Calculated properties

Task: estimate the DFT-r2SCAN result for orthorhombic Sr₃(BH₄)₃(BO₃) (Cmc2₁).
Answer: ΔEf -1.1 eV atom⁻¹

Task: estimate the r2SCAN+rVV10 result for tetragonal SrZrSb (P4/nmm).
Answer: ΔEf -0.9 eV atom⁻¹

Q: What does DFT-r2SCAN give for hexagonal Zr₃NiRh₂Zn₃ (P-62m)?
A: The ΔEf is -0.6 eV atom⁻¹.

Q: What does DFT-r2SCAN give for orthorhombic Sr₃Ni₂As₃ (Cmcm)?
A: The ΔEf is -0.9 eV atom⁻¹.

Task: estimate the r2SCAN+rVV10 result for tetragonal Rb₂YbMgBi₂ (P-4m2).
Answer: ΔEf -0.7 eV atom⁻¹

Q: What does DFT-r2SCAN give for orthorhombic Ba₂IrPdAl₄ (Amm2)?
A: The ΔEf is -0.7 eV atom⁻¹.

Task: estimate the r2SCAN+U+rVV10 result for trigonal KTlMoCl₆ (P-31c).
Answer: ΔEf -1.3 eV atom⁻¹

Q: What does r2SCAN+rVV10 give for monoclinic CaZn₂Cl₆ (C2/m)?
A: The ΔEf is -1.8 eV atom⁻¹.

Task: estimate the DFT-r2SCAN result for trigonal KAgHfF₆ (P312).
Answer: ΔEf -3.2 eV atom⁻¹

Q: What does DFT-r2SCAN give for Ca3ZnGa2 (Cmmm)?
A: The ΔEf is -0.4 eV atom⁻¹.

Task: estimate the DFT-r2SCAN result for monoclinic La₂RuGe₂ (C2/m).
Answer: ΔEf -0.8 eV atom⁻¹

Q: What does r2SCAN+rVV10 give for cubic Ca₃BiBr₃ (Pm-3m)?
A: The ΔEf is -1.9 eV atom⁻¹.

Q: What does DFT-r2SCAN give for tetragonal Pt₇InSb₂ (I4/mmm)?
A: The ΔEf is -0.4 eV atom⁻¹.

Task: estimate the DFT-r2SCAN result for monoclinic niobium dioxide (NbO₂) (P2/c).
Answer: ΔEf -2.7 eV atom⁻¹
As measured, NbO2 (I41/a) has a formation enthalpy of -796.2 kJ/mol, or -2.751 eV/atom (298 K).

Task: estimate the DFT-r2SCAN result for hexagonal Zr₃NiIrPtAl₃ (P-6).
Answer: ΔEf -1.0 eV atom⁻¹

Q: What does r2SCAN+rVV10 give for C9H22ClNO6 (P-1)?
A: The ΔEf is -0.5 eV atom⁻¹.

Task: estimate the DFT-r2SCAN result for monoclinic Ba₆CuAg₃ (P2₁/m).
Answer: ΔEf -0.1 eV atom⁻¹

Q: What does DFT-r2SCAN give for Ca2Cu2ZrS5 (C2/m)?
A: The ΔEf is -1.6 eV atom⁻¹.

Task: estimate the DFT-r2SCAN result for orthorhombic ZrNiPt (Cmcm).
Answer: ΔEf -0.8 eV atom⁻¹

Task: estimate the r2SCAN+U result for MgMo2O4 (Cm).
Answer: ΔEf -2.2 eV atom⁻¹

Task: estimate the r2SCAN+rVV10 result for monoclinic Ni₂CoTe₃ (P2₁/m).
Answer: ΔEf -0.1 eV atom⁻¹

Q: What does r2SCAN+rVV10 give for cubic sodium antimonide?
A: The ΔEf is -0.5 eV atom⁻¹.
When Na3Sb (P63/mmc) is measured, the formation enthalpy is -200 kJ/mol (298 K, thermochemical tables).

Task: estimate the DFT-r2SCAN result for orthorhombic YFe₆Sn₆ (Immm).
Answer: ΔEf -0.1 eV atom⁻¹

Task: estimate the DFT-r2SCAN result for tetragonal Sc₂SbSe (P4/mmm).
Answer: ΔEf -1.4 eV atom⁻¹

Task: estimate the DFT-r2SCAN result for hexagonal Cu₆ZnGa (P-6m2).
Answer: ΔEf -0.1 eV atom⁻¹

Q: What does DFT-r2SCAN give for tetragonal BaMg₂Si (P4/nmm)?
A: The ΔEf is -0.3 eV atom⁻¹.

Task: estimate the DFT-r2SCAN result for monoclinic Au₈Zn₃ (C2/m).
Answer: ΔEf -0.1 eV atom⁻¹

Q: What does DFT-r2SCAN give for ErTl3 (Pm-3m)?
A: The ΔEf is -0.3 eV atom⁻¹.

Task: estimate the DFT-r2SCAN result for trigonal Y₂ScPd₃ (P-3m1).
Answer: ΔEf -0.9 eV atom⁻¹

Task: estimate the DFT-r2SCAN result for Ba3SrNb2O9 (P63/mmc).
Answer: ΔEf -3.2 eV atom⁻¹

Task: estimate the r2SCAN+rVV10 result for tetragonal Sr₄PbCl₁₀ (I4/m).
Answer: ΔEf -2.6 eV atom⁻¹

Task: estimate the DFT-r2SCAN result for tetragonal CaRh₂GeSi (P4/nmm).
Answer: ΔEf -0.9 eV atom⁻¹